Calculated properties

Co2AgGe (Fm-3m), at the lattice parameters of LiCo2Ge / SCAN / average DOS within approximately ±0.2 eV of the Fermi level 0.800 states/eV per atom / avg. Fermi velocity v_F 4.004 10⁵ m/s / spin polarisation of the electronic states near the Fermi level -49.96 % / largest local magnetic moment (spin contribution) 0.873 Bohr magnetons
C40 chromium disilicide / DFT (PBEsol) / arithmetic mean of the Voigt and Reuss shear moduli 167.2 GPa / modulus of elasticity (Hill average) 396.9 GPa / single-crystal elastic constant C11 434.5 GPa / single-crystal elastic constant C12 73.63 GPa / single-crystal elastic constant C13 111.9 GPa [measured: shear modulus = 147 GPa, Young's modulus = 354.6 GPa (single crystal), C11 = 372.2 GPa (single crystal), C12 = 45.3 GPa (single crystal), C13 = 82.6 GPa (single crystal)]
wurtzite indium nitride (P63mc), ε_biax = -1.6% in the (0001) plane / DFT (PBE) / E(ε) − E(0) 6.238 meV/atom / average in-plane stress (tensile positive) -3.918 GPa
zinc-blende ZnS (F-43m), +3% uniaxial strain along [001] / DFT (LDA) / calculated min. direct gap 2.068 eV [measured: unstrained ZnS (zincblende, F-43m): band gap = 3.54 eV (300 K, direct)]
Mg2CaAs2 (P-3m1), at 3 GPa / DFT (PBEsol) / volume change -4.969 %
fluorite-type lutetium dihydride (Fm-3m), ε_biax = +1.5% in the (001) plane / PET-MAD-S 1.6 (machine-learned potential) (remark: without LO-TO splitting) / highest optical phonon frequency at Γ 1222 cm^-1 [measured: unstrained LuH2 (Fm-3m): highest zone-centre phonon = 1200 cm⁻¹ (powder, Raman spectroscopy)]
TiHfN2 (P-6m2) / DFT (PBEsol) / incompressibility 279 GPa
Si2GeSn (Pmm2), ε_biax = +0.75% in the (001) plane / GFN1-xTB (tight binding) / E(ε) − E(0) 0.720 meV/atom / average in-plane stress (tensile positive) 0.646 GPa